Calculated properties

r2SCAN run on TlGaTe2 (C2, No. 5) finished: volume = 34.7 Å³/atom; vs expt.: TlGaTe2 (I4/mcm): volume 30.48 Å³/atom (diffraction)
r2SCAN run on BaCd4Al12S21 (Fmm2, No. 42) finished: volume = 22.9 Å³/atom
HSE06 run on TiSi2O6 (P4_32_12, No. 96) finished: volume = 15.4 Å³/atom
r2SCAN run on NdTaO4 (Pbca, No. 61) finished: volume = 14.8 Å³/atom; vs expt.: NdTaO4 (C2/c): volume 13.06 Å³/atom (diffraction)
HSE06 run on BaSrTiO4 (P4/nmm, No. 129) finished: volume = 14.3 Å³/atom
r²SCAN+rVV10 run on PbPa2O6 (P-31m, No. 162) finished: volume = 16.8 Å³/atom
r²SCAN+rVV10 run on Hg2Zn2TeSe3 (C2, No. 5) finished: volume = 26.8 Å³/atom
r²SCAN0 run on Sr16AuZr7O32 (P-1) finished: volume = 15.2 Å³/atom